With r²SCAN+D3(BJ)-ATM, we obtain for Al6P3SbAs2 (Cm) an average volume per atom of 22.4 Å³ per atom.
With HSEsol, we obtain for Ga3AsSb2 (Pmm2) an average volume per atom of 26.0 Å³ per atom.
With SevenNet-l3i5 (machine-learned potential), we obtain for CuPtSn8 (C222) an average volume per atom of 24.7 Å³ per atom.
Calculations on Mg2SiO4 (I-42d) with GGA-PBEsol yield an average volume per atom of 11.0 Å³ per atom. When Mg2SiO4 (Pnma) is measured, the volume is 10.37 Å³/atom (diffraction).
With PET-MAD-S 1.6+D3(BJ) (machine-learned potential), we obtain for wurtsalt ZnZrN2 (P3m1) (under 5 GPa pressure) an average volume per atom of 11.8 Å³ per atom.
Calculations on ordered ZrS0.5Se1.5 (P-3m1) with rVV10 yield an average volume per atom of 25.4 Å³ per atom.
With OFR2, we obtain for tetragonal silver cadmium iodide (I-42m) (+2.4% (100) biaxial strain) an average volume per atom of 36.7 Å³ per atom.
Calculations on Zn3MoO6 (R3) with GGA-PBEsol yield an average volume per atom of 10.7 Å³ per atom.
Calculations on Tl3VSe4 (I-43m) with TM yield an average volume per atom of 28.5 Å³ per atom.
With r²SCAN, we obtain for Hf3MnP4 (P3m1) an average volume per atom of 16.4 Å³ per atom.
With r²SCAN+D3(BJ)-ATM, we obtain for double perovskite tricalcium tungstate (-1.2% (100) biaxial strain) an average volume per atom of 12.6 Å³ per atom. As measured, unstrained Ca3WO6 (P21/c) has a volume of 12.91 Å³/atom (diffraction).
Calculations on ZrAgAl (P-6m2) with r²SCAN yield an average volume per atom of 18.6 Å³ per atom.
Calculations on rubidium orthovanadate (Rb3VO4) (P-43m) with LDA+U yield an average volume per atom of 20.9 Å³ per atom.
With LDA+SOC, we obtain for HgF (I4/mmm) (at 8 GPa) an average volume per atom of 15.1 Å³ per atom. In the lab, HgF (I4/mmm) at ambient pressure shows a volume of 18.25 Å³/atom (diffraction).
With PET-OMAD-S (machine-learned potential), we obtain for Zn4S3O (P-43m) an average volume per atom of 17.1 Å³ per atom.
With r²SCAN, we obtain for chalcopyrite silver aluminium selenide (I-42d) (under 1 GPa pressure) an average volume per atom of 24.2 Å³ per atom. In experiments on AgAlSe2 (I-42d) at ambient pressure, the volume is 23.83 Å³/atom (diffraction).
Calculations on BaLaAl2Ge2 (P-3m1) with PET-OMat-S (machine-learned potential) yield an average volume per atom of 26.2 Å³ per atom.
Calculations on tungsten diarsenide (WAs2) (C2/m) with PET-OMat-S (machine-learned potential) yield an average volume per atom of 17.4 Å³ per atom.
Calculations on Ga2Si2O7 (C2/m) with SevenNet-l3i5 (machine-learned potential) yield an average volume per atom of 10.7 Å³ per atom.
With GGA-PBEsol, we obtain for RuIrGa2 (Fm-3m) an average volume per atom of 13.5 Å³ per atom.
Calculations on Ti3Zn2Al (Cmmm) with GGA-PBEsol yield an average volume per atom of 15.1 Å³ per atom.
Calculations on AgLi2LaP2 (P-3m1) with DFT-LDA yield an average volume per atom of 16.9 Å³ per atom.
Calculations on MgB2SeS3 (Cm) (+0.75% (100) biaxial strain) with DFT-LDA yield an average volume per atom of 17.1 Å³ per atom.
With r²SCAN, we obtain for tungsten trisulphide (WS3) (P4/nmm) an average volume per atom of 30.2 Å³ per atom.
Calculations on MgAl2SiO6 (R-3) with r²SCAN+D3(BJ) yield an average volume per atom of 8.8 Å³ per atom.
With optPBE-vdW, we obtain for MgCu2GeTe4 (I-42m) (under 6 GPa pressure) an average volume per atom of 26.7 Å³ per atom.
With mBEEF, we obtain for MoRh2Cu (Pmmm) an average volume per atom of 13.4 Å³ per atom.
Calculations on Au2Ag3 (R-3m) with PET-MAD-S 1.6 (machine-learned potential) yield an average volume per atom of 17.5 Å³ per atom.
With HSE, we obtain for Ti4NiPd (P4/mmm) an average volume per atom of 15.1 Å³ per atom.
With HISS, we obtain for Ga2TaAsO8 (Cmmm) an average volume per atom of 10.0 Å³ per atom.
Calculations on PNO2F6 (Cmmm) (under 1 GPa pressure) with HSE06+D3 yield an average volume per atom of 11.6 Å³ per atom.
Calculations on In7N3Sb4 (R3) with GGA-PBEsol yield an average volume per atom of 24.2 Å³ per atom.